First-principles data

crystal & symmetry & case & expt. & functional & result \\
\hline
hexagonal Ti2Zn & P63/mmc & lattice fixed to that of Ti2Al & - & r2SCAN+D3(BJ) & spin polarization P close to the Fermi level 7.82 %; largest single-site spin moment (m_max) 1.131 μ_B \\
rhombohedral CdBeZn2S4 & R3m & - & - & LDA & V/N 19 Å3/atom \\
tetragonal BeZn3S4 & P-4m2 & - & - & PBEsol & Θ_D (elastic) 407.3 K \\
hexagonal calcium sulphide (CaS) & P63/mmc & +0.5% strain applied along the [11-20] axis & unstrained CaS (Fm-3m): volume 23.03 Å³/atom (diffraction) & BEEF-vdW & V/N 24 Å3/atom \\
monoclinic LaInSe2 & P21/m & - & - & r²SCAN & density 6.323 g/cc; average nearest-neighbour interatomic distance 2.867 Å; unit-cell parameter a 6.121 Å; lattice parameter b 4.456 Å; lattice parameter c 8.448 Å; β (conventional cell) 110.2 ° \\
orthorhombic ordered Mg0.5Hg0.25Zn0.25Te & Pmm2 & under biaxial strain of +1.6% in the (100) plane & - & HSE06 & calculated band gap 1.6 eV \\
tetragonal Ba2Ca3Bi2O2 & P-4m2 & - & - & HISS+SOC & m_e* 0.18 m₀ \\
ThSi2-type yttrium disilicide & - & +1.5% strain applied along the [100] axis & - & PET-OMat-S (machine-learned potential) & lowest zone-center optical phonon frequency (negative if imaginary) 92.50 cm⁻¹ \\